At the GGA-PBEsol level, InGa2As3 [P3m1] shows a theoretical density of 5.406 g/cc, a mean nearest-neighbour distance of 2.484 Å, a cell parameter a of 4.091 Å, a length of lattice vector c of 20.31 Å and an As-site bond length averaged over the 4 nearest neighbours of 2.518 Å.
At the PET-OMat-S (machine-learned potential) level, CrMnPSb [P3m1] shows a second-order elastic constant C44 of 92.22 GPa, a Poisson's ratio (Voigt–Reuss–Hill average) of 0.219, a longitudinal wave speed cL in a polycrystal of 4.048 km s⁻¹, an isotropic aggregate VS of 2.427 km s⁻¹ and a Debye temperature (elastic) of 314.4 K.
At the BLYP level, hcp Fe [P6_3/mmc] (remark: doubtful) shows a volume of 10.5 Å³/atom. Measurements on Fe (Im-3m) find a volume of 11.84 Å³/atom (diffraction).
At the HSE06@PBE level, Bi2WO6 [Aea2] (+1.6% uniaxial strain along [001], other dimensions held) shows a calculated band-gap energy of 3.55 eV.
According to MACE-MPA-0 (machine-learned potential), Fe3GaO6 [R3] (-0.5% biaxial strain in the (0001) plane) has a total energy per atom referenced to zero strain of 0.499 meV atom⁻¹ and an average in-plane stress (tensile positive) of -1.487 GPa.
At the GGA-PBEsol level, LiNbO3 [C2/m] (+0.8% uniaxial strain along [010]) shows a cell parameter a of 5.012 Å, a unit cell dimension b of 9.701 Å, a length of lattice vector c of 5.046 Å, a theoretical density of 4.082 g/cc, a mean nearest-neighbour distance of 1.966 Å and a shortest Li–X distance (X in the first shell) of 2.035 Å. Measurements on unstrained LiNbO3 (R3c) find a density of 4.61 g/cm³.
At the GGA-PBE level, sphalerite ZnTe (+2% biaxial strain in the (001) plane, other dimensions held) shows a calculated band-gap energy of 0.85 eV. As measured, unstrained ZnTe (F-43m) has a band gap of 2.26 eV (298 K).
According to GGA-PBE, a two-dimensional crystal of SnO (on the lattice of PbO) has a VBM depth below vacuum of 5.29 eV.
At the GGA-PBE level, B8 MgTe (at 3 GPa) shows a calculated band-gap energy of 0.85 eV. As measured, MgTe (phase not stated) at ambient pressure has a band gap of 3.49 eV.
At the HSE06@PBE level, La2BiInO6 [P-6m2] shows a calculated lowest direct band-gap energy E_dir of 3.726 eV.
At the revPBE+D3(BJ) level, AgCu2Sn [Pm] (remark: doubtful: it includes the strain energy of another functional's geometry) shows a formation enthalpy of 0.03 eV/atom.
According to r²SCAN, ordered W0.5Mo0.5N [Pmma] has a d_max from Mo to its first coordination shell of 2.198 Å.
At the GGA-PBEsol level, LaYAl2O6 [I-42m] (-3.6% biaxial strain in the (001) plane) shows a total energy per atom referenced to zero strain of 33.66 meV atom⁻¹ and an average in-plane stress (tensile positive) of -15.19 GPa.
At the r2SCAN+D3(BJ) level, Hf3Zr2S3Se7 [P3m1] (+1.5% biaxial strain in the (0001) plane) shows a calculated lowest direct band-gap energy E_dir of 1.397 eV.
At the GGA-PBEsol level, half-Heusler CePtBi shows a formation enthalpy of -0.87 eV/atom.
At the GGA-PBE level, ordered InGa0.5Al0.5S3 [R3] shows a hole effective mass (harmonic mean over directions) of 0.693 mₑ.
According to GGA-PBE, ordered Hf0.25Zr0.75O2 [Amm2] (-1% biaxial strain in the (010) plane) has an electron band mass of 0.79 mₑ.
At the GGA-PBEsol level, ordered Hf0.25Zr0.5Ti0.25O2 [C2/m] shows a low-frequency dielectric constant of 98.8.
According to HSE, scrutinyite-type SnO2 has a calculated lowest direct band-gap energy E_dir of 3.020 eV. In experiments on SnO2 (Pbcn), the band gap is 3.74 eV (film, optical transmission).
According to GGA-PBEsol, In4Al2N3As3 [Pmm2] has a formation enthalpy of -0.15 eV/atom.
According to r²SCAN, CuSbTe2 [R-3m] (remark: doubtful: it includes the strain energy of another functional's geometry) has a formation enthalpy of 0.00 eV/atom.
According to HSE, ordered BaTi0.5Zr0.5O3 [P4/mmm] has a calculated band-gap energy of 3.70 eV. When BaTi0.5Zr0.5O3 (alloy, Pm-3m) is measured, the band gap is 3.3 eV (diffuse reflectance).
According to SCAN, SnSi3C2Ge2 [Amm2] (at 6 GPa) has a volume of 15.6 Å³/atom.
At the GGA-PBEsol level, ordered GeS0.25Te0.75 [Pm] shows a cell parameter a of 7.067 Å, a unit cell dimension b of 4.070 Å, a length of lattice vector c of 7.287 Å, a theoretical density of 5.914 g/cc, a mean nearest-neighbour distance of 2.696 Å and a conventional unit cell angle β of 109.1 degrees.